Simulation summary

In experiments on unstrained W2B (I4/mcm), the density is 17.09 g/cm³. In experiments on unstrained W2B (tetragonal, I4/mcm), c = 4.74 Å. When W2B (ditungsten boride) in I4/mcm (+1.5% uniaxial strain along [100]) is calculated with r2SCAN meta-GGA, the c is 4.731 Å, the crystal density is 16.97 g/cm3, the mean nearest-neighbor separation is 2.378 Å, the minimum first-shell distance around W is 2.384 Å, the longest W–X distance (X = first-shell neighbor) is 3.048 Å and the average strain perpendicular to the loading direction is -0.415 %.
When AlInZnS4 in I-4 (+1.5% biaxial strain in the (100) plane) is calculated with r2SCAN meta-GGA, the c is 10.57 Å, the crystal density is 3.457 g/cm3, the mean nearest-neighbor separation is 2.307 Å, the minimum first-shell distance around Zn is 2.349 Å, the longest Zn–X distance (X = first-shell neighbor) is 2.351 Å and the perpendicular strain ε_⊥ along the (100) normal is -1.643 %.
When TaHfScO6 in P4_2nm (+4.5% uniaxial strain along [100]) is calculated with r2SCAN meta-GGA, the c is 9.426 Å, the crystal density is 7.566 g/cm3, the mean nearest-neighbor separation is 2.019 Å, the minimum first-shell distance around Sc is 2.115 Å, the longest Sc–X distance (X = first-shell neighbor) is 2.128 Å and the average strain perpendicular to the loading direction is -1.675 %.
Experiment gives unstrained Bi2O2Se (I4/mmm) a = 3.891, c = 12.213 Å (diffraction). When Bi2O2Se (bismuth oxyselenide) in I4/mmm (-0.5% uniaxial strain along [100]) is calculated with r2SCAN meta-GGA, the c is 12.30 Å, the crystal density is 9.454 g/cm3, the mean nearest-neighbor separation is 2.509 Å, the minimum first-shell distance around O is 2.313 Å, the longest O–X distance (X = first-shell neighbor) is 2.320 Å and the average strain perpendicular to the loading direction is 0.159 %.